| formula | symmetry | system | method | theoretical bandgap [eV] | observed |
|---|---|---|---|---|---|
| TiRh3 | Pm-3m | +5.4% shear strain between [110] and [001] | HSE03 | 0.00 | unstrained TiRh3 (Pm-3m): band gap 0 eV (a metal, no gap) |
| FeSi2 | Cmce | - | HISS | 2.01 | band gap 0.81 eV (beta (orthorhombic), single crystal, 70 K, optical transmission) |
| HfPb2 | Cmcm | - | r²SCAN | 0.00 | - |
| Mn2S3 (manganese(III) sulfide) | No. 167 | at 1.5 gigapascals | PBEsol | 0.00 | - |
| Ga3Al2P4Sb | Imm2 | +4.5% biaxial strain in the (001) plane, other dimensions held | GW (G0W0 from r2SCAN) | 1.51 | - |
| ZnN6 | No. 5 | (010)-plane biaxial strain: +0.8% | HSE06 | 5.12 | - |
| GeO2 (germanium dioxide) | No. 61 | - | HSE06 | 4.07 | GeO2 (amorphous): optical gap 5.63 eV |
| MoTa2W6Nb3 | No. 71 | at 4.5 gigapascals | optB86b-vdW | 0.00 | - |
| Sn2SeTe | No. 31 | - | HSE06 | 0.80 | - |
| Se2Br | No. 12 | at the lattice parameters of Se2Cl | B1WC | 1.14 | - |
| WAlO4 | Cmmm | +1.5% biaxial strain in the (001) plane | WC | 0.00 | - |
| Y2FeCoGe4 | C2 | - | HISS | 0.00 | - |